Computed values

Al<sub>2</sub>CaHfO<sub>6</sub> in R32, #155, at 6 GPa by DFT (PBEsol) -> average volume per atom 9.6 A^3/atom
AlAsN<sub>2</sub> in P3m1, #156 by DFT (PBEsol) -> average volume per atom 13.7 A^3/atom
CFeO<sub>2</sub>Sr in P4/mmm, #123, -1.5% uniaxial strain along [001] by PW91+U -> average volume per atom 12.3 A^3/atom
Ag<sub>2</sub>Al<sub>3</sub> in P-3m1, #164 by EAM (force field) -> average volume per atom 19.3 A^3/atom
NbMoS4 in P-6m2, +3% biaxial strain in the (0001) plane by PBE+D3(BJ) -> average volume per atom 18.9 A^3/atom
ordered Ga<sub>0.5</sub>Al<sub>0.5</sub>Sb<sub>0.25</sub>As<sub>0.75</sub> in Amm2, #38, -0.75% uniaxial strain along [010] by PET-OMat-S (machine-learned potential) -> average volume per atom 25.1 A^3/atom
Au<sub>2</sub>BeC<sub>2</sub>Si in P-6m2, #187 by r2SCAN+rVV10 -> average volume per atom 13.4 A^3/atom
CuIn4GaS8 in F-43m by PET-OMAD-S (machine-learned potential) -> average volume per atom 20.9 A^3/atom
F<sub>6</sub>InLiNi in P-31c, #163 by PBE+U -> average volume per atom 11.8 A^3/atom
ordered In<sub>0.5</sub>Al<sub>1.5</sub>O<sub>3</sub> in R3, #146, +0.75% biaxial strain in the (10-10) plane by DFT (PBE) -> average volume per atom 9.8 A^3/atom
O<sub>6</sub>Si<sub>2</sub>Ti in C222, #21 by DFT (PBE) -> average volume per atom 15.9 A^3/atom
low kalsilite (AlKO<sub>4</sub>Si) by r2SCAN meta-GGA -> average volume per atom 14.4 A^3/atom [experiment: volume = 14.32 Å³/atom (diffraction)]
Sr2ZrSnO6 in I4/m, +0.75% biaxial strain in the (001) plane by PET-MAD-S 1.6 (machine-learned potential) -> average volume per atom 13.7 A^3/atom
MoReSe<sub>4</sub> in Cm, #8 by optB88-vdW -> average volume per atom 21.4 A^3/atom
ordered Mg<sub>0.5</sub>Zn<sub>0.5</sub>O in R3m, #160 by PBE+D3 -> average volume per atom 12.3 A^3/atom
γ-brass Ag<sub>5</sub>Zn<sub>8</sub>, +1.5% uniaxial strain along [111] by CHGNet 0.3.0 (machine-learned potential) -> average volume per atom 16.2 A^3/atom [experiment: unstrained Ag5Zn8 (I-43m): volume = 15.62 Å³/atom (diffraction)]